UAs (Fm-3m): theory against experiment

### Density
| source | value | notes |
|---|---|---|
| DFT (PBEsol) | 11.31 g/cm³ | calculated |
| measured | 10.77 g/cm³ | face-centred cubic |
| measured | 10.81 g/cm³ | NaCl type |

### Formation energy
| source | value | notes |
|---|---|---|
| DFT-LDA | -0.497 eV/atom | calculated |
| r2SCAN meta-GGA | -1.149 eV/atom | calculated |
| MACE-MPA-0 (machine-learned potential) | -0.694 eV/atom | calculated |
| DFT (PBEsol) | -0.565 eV/atom | calculated |
| measured | -234.3 kJ/mol, or -1.214 eV/atom | formation enthalpy, 298.15 K, National Bureau of Standards selected thermochemical value |
| measured | -234.3 kJ/mol, or -1.2142 eV/atom | formation enthalpy, 298 K |

### Band gap
| source | value | notes |
|---|---|---|
| PBEsol+SOC | 0.00 eV | calculated |
| DFT-LDA | 0.00 eV | calculated |
| MVS | 0.00 eV | calculated |
| mTASK | 0.00 eV | calculated |
| rVV10 | 0.00 eV | calculated |
| MS-PBEl | 0.00 eV | calculated |
| TASK | 0.00 eV | calculated |
| DFT (PBEsol) | 0.00 eV | calculated |
| HISS | 0.00 eV | calculated |
| r2SCAN meta-GGA | 0.00 eV | calculated |
| r²SCAN-L | 0.00 eV | calculated |
| HSE06 hybrid DFT | 0.00 eV | calculated |
| r²SCAN+SOC | 0.00 eV | calculated |
| measured | 0 eV | a metal, no gap |